Simulation summary

| compound | space group | system | method | remark | result | observed |
|---|---|---|---|---|---|---|
| Al₅PAs₃Sb | Cm | - | PET-OMAD-S (machine-learned potential) | without LO-TO splitting | ω_max(Γ) 414 1/cm | - |
| chalcopyrite AlCuSe₂ | I4̄2d | - | DFT (r2SCAN) | - | computed bandgap energy 1.5 eV | band gap = 2.65 eV (chalcopyrite, 110 K, direct) |
| Zn₂BeS₂Se(112̄0) | P3m1 | 5.6 Å film | DFT (PBEsol) | - | ionization potential (IP) 6.0 eV | - |
| HfTiO4 | Pc | - | optB88-vdW | - | computed largest spacing between adjacent energy levels near the Fermi level 3.177 eV; computed gap between the highest occupied and lowest unoccupied levels 3.177 eV | HfTiO4 (orthorhombic, Pbcn): optical gap = 3.42 eV (film, annealed, indirect allowed transition, XPS Hf:Ti 0.38:0.62, optical absorption) |
| TiBi₂MgO₆(112̄0) | R3̄ | 8.5 Å film | DFT (PBEsol) | - | average nearest-neighbour interatomic distance 2.000 Å; film thickness t from the outermost nuclear positions 7.604 Å; closest atom–atom distance 1.785 Å | - |
| Zn₂HgCdP₂BrCl | Cm | - | DFT (r2SCAN) | doubtful: it includes the strain energy of another functional's geometry | E_f -0.5 eV atom⁻¹ | - |
| FePdSi2 | P21 | (001) surface, 4.7 Å film | optB86b-vdW | doubtful | ionization potential (IP) 5.0 eV | - |
| Cu₆BrCl₅ | P31m | - | GFN1-xTB (tight binding) | - | computed bandgap energy 1.8 eV | - |
| NbTiCN(112̄0) | R3m | 9.3 Å film | vdW-DF-C09 | - | E_vac − E_F 3.6 eV | - |
| Sn₂Au₄K | I4/mcm | - | DFT (PBE) | - | average volume per atom 25 Å³ per atom | Sn2Au4K (I-4c2): volume = 22.86 Å³/atom (diffraction) |
| trigonal Te(0001) | P3₁21 | 21.8 Å film | r²SCAN+D4 | - | E_vac − E_F 4.9 eV | Te (P3121): work function = 4.73 eV (approximate, photoelectric threshold) |
| ordered Sn₀.₁Ge₀.₁Si₀.₈ | R3m | neutral Vac_Si (site 8 of 8), 30-atom cell | GFN1-xTB (tight binding) | - | computed gap between the highest occupied and lowest unoccupied levels 0.000 eV | - |
| IrRuSi₂(110) | P4/mmm | 19.0 Å film | DFT (PBEsol) | - | specific surface energy 0.8 J/m2 | - |
| WSe2 | - | neutral W vacancy in a sheet, 36-atom cell | hybrid DFT (HSE06) | doubtful | net spin magnetic moment per cell 0.000 Bohr magnetons | - |
| Li₈Ge₂SO₇ | Pm | - | rSCAN | - | electron effective mass 0.57 m_0 | - |
| CsO | Immm | - | PBE+D3(BJ) | - | electron effective mass 0.58 m_0 | - |
| HfSSe | - | ultrathin sheet | DFT-LDA | - | a-axis length 3.617 Å; vertical distance between the top and bottom atoms 2.999 Å | - |
| gamma-GaSe | - | ultrathin sheet, 1 layer | r²SCAN+D3(BJ) | - | ionization potential (IP) 6.2 eV | GaSe (P-6m2): ionisation energy = 5.4 eV (ultraviolet photoemission in ultrahigh vacuum) |
| Cu₂Co₃ | Immm | - | MACE-MPA-0 (machine-learned potential) | - | min. optical phonon freq. at Γ (imag. as negative) 111.1 1/cm | - |
| TaNb2V3N6 | P-6 | - | PET-MAD-S 1.6 (machine-learned potential) | - | Debye temperature derived from elastic moduli 732.2 K | - |
| CuPt-ordered GaP₀.₅As₀.₅(112̄0) | - | 7.8 Å film | PET-OMat-S (machine-learned potential) | - | specific surface energy 0.6 J/m2 | - |
| GeC | Imm2 | ultrathin sheet, 1 layer | PET-MAD-S 1.6 (machine-learned potential) | doubtful: it includes the strain energy of another functional's geometry | E_f 0.8 eV atom⁻¹ | - |
| Ti(111) | Fm3̄m | 19.0 Å film | DFT (PBE) | - | E_vac − E_F 4.5 eV | Ti (P63/mmc): work function = 4.33 eV |
| GaScAl2O6 | P21/c | - | DFT (PBE) | - | E_f -2.6 eV atom⁻¹ | - |